Within LDA, monoclinic Mo₂Se₇TeW₂ (Cm, #8) (-0.75% (100) biaxial strain) is found to have a computed direct band gap of 1.142 eV. rhombohedral O₃RuTi (R3c, #161) (at a pressure of 10 GPa) was studied in LDA, where its computed direct band gap equals 0.366 eV. BiSbTe3 (P3m1) (at 1 GPa) was studied in PBEsol+D3 (remark: doubtful: the gap is so narrow that the bands may be crossed or inverted), where its computed direct band gap equals 0.027 eV. In2AlPAs2 (Cm) (at 8 GPa) was studied in GW (G0W0@PBEsol), where its computed direct band gap equals 1.760 eV. trigonal AlGaIn₂N₄ (P3m1, #156) (-1.6% (0001) biaxial strain) was studied in HSE06@PBE, where its computed direct band gap equals 1.459 eV. A sheet of Ge₂S₅SbSc (isotropic in-plane strain of +1%) was studied in HSE06, where its computed direct band gap equals 1.184 eV. Within PBE0@PBE, orthorhombic Mg₂O₃Zn (Immm, #71) (-2.4% (010) biaxial strain) is found to have a computed direct band gap of 6.203 eV. Within PBE0@PBE, rhombohedral O₃SbTl (R3̄, #148) is found to have a computed direct band gap of 4.118 eV. Within HSE06@PBE, orthorhombic MgO₄Zn₃ (Amm2, #38) is found to have a computed direct band gap of 2.975 eV. When MgO4Zn3 (alloy, P63mc) is measured, the band gap is 3.83 eV (film, optical absorption). Within RPBE, trigonal C₂SiTi (P3m1, #156) (+1.5% (0001) biaxial strain) is found to have a computed direct band gap of 1.120 eV. Within MS2, monoclinic GeO₈Sn₃ (C2/m, #12) (under uniaxial strain of -1.5% in the [100] direction) is found to have a computed direct band gap of 0.970 eV. Within r2SCAN, HfSnO4 (Cmmm) is found to have a computed direct band gap of 3.032 eV.